formula & space group & system & theory & remark & bulk modulus B$_{0}$ [GPa] & observed \\
\hline
LaRhAl$_{4}$Si$_{2}$ & P4/mmm & - & PBEsol & - & 107 & - \\
TiCr$_{2}$AlC$_{2}$ & P6$_{3}$/mmc & - & PET-OMat-S (machine-learned potential) & - & 157 & - \\
Y$_{2}$PdMn$_{3}$Ga$_{4}$ & P-4m2 & - & r2SCAN & - & 86 & - \\
ZrVN$_{2}$ & P3m1 & - & PET-OMat-S (machine-learned potential) & - & 231 & - \\
CuPN2 & I-42d & - & r2SCAN & - & 224 & - \\
Hf$_{3}$Rh$_{5}$ & Pbam & - & r2SCAN & - & 209 & - \\
C$_{14}$H$_{4}$Cl$_{6}$N$_{4}$ & P-1 & - & rVV10 & - & 17 & - \\
Mn5Au3 & P4/mmm & - & PBEsol & not the ground state & 139 & - \\
GeMnSe$_{4}$ & C2/m & - & rVV10 & - & 43 & - \\
Co$_{2}$PtNi$_{2}$Al$_{5}$ & P4mm & - & SevenNet-l3i5 (machine-learned potential) & - & 169 & - \\
HfPd7 & Fm-3m & at 3 GPa & GFN1-xTB (tight binding) & - & 142 & - \\
ZnP$_{2}$ & R3m & fixed HgP$_{2}$ cell & rev-vdW-DF2 & - & 17 & unstrained ZnP2 (P43212): bulk modulus = 62.91 GPa (listed as experimental) \\
B$_{2}$PSb & R3m & - & SG4 & - & 132 & - \\
Co$_{2}$Al$_{3}$ & P-3m1 & - & SevenNet-0 (machine-learned potential) & - & 131 & - \\
Y5Sn3N8 & R-3m & - & PBEsol & - & 141 & - \\
BaRu$_{2}$SbP & I4mm & fixed BaRu$_{2}$AsP cell & PET-OMAD-S (machine-learned potential) & - & 103 & - \\
IrNi2Si4 & R-3m & - & GFN1-xTB (tight binding) & - & 82 & - \\
Zr$_{2}$Co$_{2}$Au & Immm & - & PET-OMat-S (machine-learned potential) & - & 148 & - \\
YCrPt$_{6}$ & P4/mmm & - & PBEsol & - & 222 & - \\
FeAu2In & Pmmm & - & LDA & - & 156 & - \\
ZrMnRh$_{2}$ & P4/mmm & - & PET-OMat-S (machine-learned potential) & - & 162 & - \\
Hg2Be3S4Se & I-4m2 & - & r2SCAN & - & 77 & - \\
YInTi$_{2}$O$_{7}$ & Imma & - & PET-OMat-S (machine-learned potential) & - & 180 & - \\
GaSnBi & I4mm & - & HSE06 & - & 54 & - \\